When S2 Sb1 Sc4 in Cmcm, no. 63 is calculated with r²SCAN+rVV10, the volume per atom is 20.2 Å³/atom.
As measured, MgPt3 (P4/mmm) has a volume of 14.00 Å³/atom (diffraction). When L12 MgPt$_{3}$ is calculated with DFT (r2SCAN), the volume per atom is 15.1 Å³/atom.
When Ag1 Pd1 Sc2 in P4/mmm, no. 123 is calculated with DFT (r2SCAN), the volume per atom is 18.9 Å³/atom.
We ran DFT (r2SCAN) on TaNb2Mo2 in I4/mmm and found that its volume per atom is 16.9 Å³/atom.
We ran DFT (r2SCAN) on W5Ge3 in I4/mcm and found that its volume per atom is 15.1 Å³/atom.
We ran hybrid DFT (HSE06) on Ba24 Hf1 O40 Sn7 in I-4m2, no. 119 and found that its volume per atom is 18.5 Å³/atom.
We ran r²SCAN+U on O5 Ti2 V1 in Cmcm, no. 63 and found that its volume per atom is 11.6 Å³/atom.
We ran r²SCANh on Ag1 Sb1 Te1 in Pnma, no. 62 and found that its volume per atom is 33.3 Å³/atom.
When Hf2 In1 Nb1 in Cmcm, no. 63 is calculated with r²SCAN+rVV10, the volume per atom is 20.4 Å³/atom.
We ran r²SCAN+rVV10 on MgAl2Po4 in I-4 and found that its volume per atom is 34.9 Å³/atom.
We ran DFT (r2SCAN) on Ca2Zn2As3 in C2/m and found that its volume per atom is 21.7 Å³/atom.
When Cu1 In2 Na2 in R-3m, no. 166 is calculated with DFT (r2SCAN), the volume per atom is 21.4 Å³/atom.
When N1 Ni3 in P6$_{3}$22, no. 182 is calculated with revTPSS, the volume per atom is 9.5 Å³/atom.
When Li11 Sr1 in I4$_{1}$/amd, no. 141 is calculated with DFT (r2SCAN), the volume per atom is 24.3 Å³/atom.
When Co1 F48 Na8 Ni8 Tl7 in P312, no. 149 is calculated with hybrid DFT (HSE06), the volume per atom is 14.1 Å³/atom.
We ran DFT (r2SCAN) on Ca16RhSi7O32 in Cm and found that its volume per atom is 13.9 Å³/atom.
When Ga1 N2 Ti4 in P6$_{3}$/mmc, no. 194 is calculated with DFT (r2SCAN), the volume per atom is 12.7 Å³/atom.
When La24 Mg1 O48 Ti7 in Cm, no. 8 is calculated with hybrid DFT (HSE06), the volume per atom is 16.0 Å³/atom.
When CuMgInTe3 in I-42d is calculated with hybrid DFT (HSE06), the volume per atom is 31.6 Å³/atom.
We ran DFT (r2SCAN) on N12 Ru1 Ta11 in R32, no. 155 and found that its volume per atom is 10.8 Å³/atom.
In the lab, NiGe (Pnma) shows a volume of 13.40 Å³/atom (diffraction). We ran DFT (r2SCAN) on orthorhombic NiGe in Pnma and found that its volume per atom is 13.3 Å³/atom.
When Mg2GaSbN4 in Pmn21 is calculated with DFT (r2SCAN), the volume per atom is 12.8 Å³/atom.
When N3 Ta1 Zr1 in Ibca, no. 73 is calculated with DFT (r2SCAN), the volume per atom is 12.3 Å³/atom.
We ran DFT (r2SCAN) on Bi1 Co47 Ga16 in Fmm2, no. 42 and found that its volume per atom is 11.7 Å³/atom.
Experimentally, In1 Sb1 (F-43m) has a volume of 33.85 Å³/atom (diffraction). We ran r²SCANh on In1 Sb1 and found that its volume per atom is 34.9 Å³/atom.
When Zr5InPb3 in P63/mcm is calculated with DFT (r2SCAN), the volume per atom is 22.9 Å³/atom.
When CuHg2GaTe4 in I-4 is calculated with DFT (r2SCAN), the volume per atom is 31.1 Å³/atom.
When ordered Cd$_{0.75}$Zn$_{0.25}$S in Pmn2$_{1}$, no. 31 is calculated with DFT (r2SCAN), the volume per atom is 23.8 Å³/atom.
When Fe1 Ir7 O48 Sr24 in P-1, no. 2 is calculated with DFT (r2SCAN), the volume per atom is 14.0 Å³/atom.
We ran r²SCAN+rVV10 on C3 Ce2 N6 in C2/m, no. 12 and found that its volume per atom is 14.3 Å³/atom.
We ran DFT (r2SCAN) on Hf2Mn3Ge in P63/mmc and found that its volume per atom is 16.1 Å³/atom.
We ran r²SCAN+rVV10 on Zn3SeS2 in Cmc21 and found that its volume per atom is 20.3 Å³/atom.